{"formula": "LiH₃NBr", "sg": "P2₁, #4", "xc": "rev-vdW-DF2", "formation enthalpy [eV atom⁻¹]": -0.85}
{"formula": "Fe2AsO", "sg": "Imma", "xc": "PBEsol", "formation enthalpy [eV atom⁻¹]": -0.13}
{"formula": "Mg₂Pb₃GeSn₂Te₈", "sg": "C2/m, #12", "xc": "PBEsol", "formation enthalpy [eV atom⁻¹]": -0.39}
{"formula": "ZrIrAl", "sg": "P-62m, #189", "xc": "PBEsol", "formation enthalpy [eV atom⁻¹]": -0.91}
{"formula": "Cs₂TiF₂Cl₄", "sg": "C2/m, #12", "xc": "PBEsol", "formation enthalpy [eV atom⁻¹]": -2.37}
{"formula": "YPdAl₅", "sg": "P4/mmm, #123", "xc": "vdW-DF3-opt1", "formation enthalpy [eV atom⁻¹]": -0.55}
{"formula": "Y₄LuP₅", "sg": "I4/m, #87", "xc": "PBEsol", "formation enthalpy [eV atom⁻¹]": -1.66}
{"formula": "Pd6CoNi2Sn3", "sg": "C2/m", "xc": "r²SCAN", "formation enthalpy [eV atom⁻¹]": -0.30}
{"formula": "FeCo₂Ga", "sg": "P4/mmm, #123", "xc": "LDA", "formation enthalpy [eV atom⁻¹]": -0.18, "lab value": "FeCo2Ga (Fm-3m): formation enthalpy = -103 kJ/mol, or -0.267 eV per atom (give or take 0.027, at 298 K, by direct synthesis calorimetry)"}
{"formula": "Fe₃MnNi₁₂", "sg": "P4/mmm, #123", "xc": "HSE06", "formation enthalpy [eV atom⁻¹]": -0.27}
{"formula": "TaPd2Au", "sg": "I4/mmm", "xc": "LDA", "remark": "doubtful: it includes the strain energy of another functional's geometry", "formation enthalpy [eV atom⁻¹]": -0.39}
{"formula": "LaY₅IrSe₂", "sg": "Amm2, #38", "xc": "PBEsol", "formation enthalpy [eV atom⁻¹]": -0.94}
{"formula": "Pd₃Se", "sg": "Cmcm, #63", "xc": "PBEsol", "formation enthalpy [eV atom⁻¹]": -0.17}
{"formula": "ScMnPb", "sg": "Pnma, #62", "xc": "PET-OMat-S (machine-learned potential)", "formation enthalpy [eV atom⁻¹]": -0.07}
{"formula": "CdSbS₂Cl", "sg": "C2/m, #12", "xc": "SOGGA", "formation enthalpy [eV atom⁻¹]": -0.60}
{"formula": "MoMnFeGa", "sg": "F-43m, #216", "xc": "RPA@PBEsol", "remark": "doubtful: it includes the strain energy of another functional's geometry", "formation enthalpy [eV atom⁻¹]": -0.09}